{"compound": "ferroelectric orthorhombic HfO2(010) surface", "system": "10.1 Å film", "measured": "HfO2 (phase not stated): electron affinity 2.7 eV", "method": "LDA", "electron affinity [eV]": 4.1}
{"compound": "CuPt-ordered In0.5Ga0.5P(11-20) surface", "system": "8.1 Å film", "method": "GGA-PBEsol", "electron affinity [eV]": 3.9}
{"compound": "Bi4S6Sb2Te3", "system": "ultrathin sheet", "method": "GGA-PBEsol", "electron affinity [eV]": 4.9}
{"compound": "TiPt2TeSSe4", "system": "sheet", "method": "r²SCAN", "electron affinity [eV]": 4.7}
{"compound": "AlMgO4Sc(11-20) surface", "space_group": "R3m, no. 160", "system": "6.5 Å film", "method": "GGA-PBEsol", "electron affinity [eV]": 2.2}
{"compound": "WMo2S3Se3", "space_group": "Cm", "system": "sheet, 2 layers", "method": "optB88-vdW", "remark": "doubtful", "electron affinity [eV]": 3.7}
{"compound": "NbO4Sc(001) surface", "space_group": "I4_1/a, no. 88", "system": "8.0 Å film", "method": "GGA-PBEsol", "electron affinity [eV]": 4.4}
{"compound": "ordered In0.2Al0.8Sb(11-20) surface", "space_group": "R3m, no. 160", "system": "8.8 Å film", "method": "LDA", "electron affinity [eV]": 4.3}
{"compound": "rutile O2Ti(100) surface", "space_group": "P4_2/mnm, no. 136", "system": "6.9 Å film", "measured": "O2Ti (rutile, P42/mnm): electron affinity 3.9 eV (approximate)", "method": "HSE", "electron affinity [eV]": 5.1}
{"compound": "Cd2HgSeTe2", "space_group": "P3m1", "system": "(11-20) surface, 9.0 Å film", "method": "SCAN", "electron affinity [eV]": 4.3}
{"compound": "BaSSe(010) surface", "space_group": "Cc, no. 9", "system": "4.9 Å film", "method": "HSE06@PBE", "electron affinity [eV]": 3.2}
{"compound": "alpha-GeSe", "space_group": "Pnma", "system": "sheet, 1 layer", "measured": "GeSe (Pnma): electron affinity 4.27 eV (ionisation energy less the band gap)", "method": "LDA", "electron affinity [eV]": 3.9}